Formula & Method & Smallest direct gap from quasiparticle self-consistent GW [eV] & experiment \\
\hline
scrutinyite-type tin dioxide & QSGW & 4.79 & SnO2 (Pbcn): band gap 3.74 eV (film, optical transmission) \\